Compound	Space group	Case	Functional	Remark	Result	expt.
tetragonal Sc2Ga2AlAs5	I-4m2	-	PET-OMAD-S (machine-learned potential)	-	cell volume per atom 24.7 Å³/atom	-
9R-BaRuO3	R-3m	+1.6% uniaxial strain along [0001]	DFT-r2SCAN	without LO-TO splitting	highest Γ-point phonon frequency 646 cm-1	unstrained BaRuO3 (9-layer polytype, R-3m): highest zone-centre phonon = 625 cm⁻¹ (single crystal, 300 K, Raman scattering)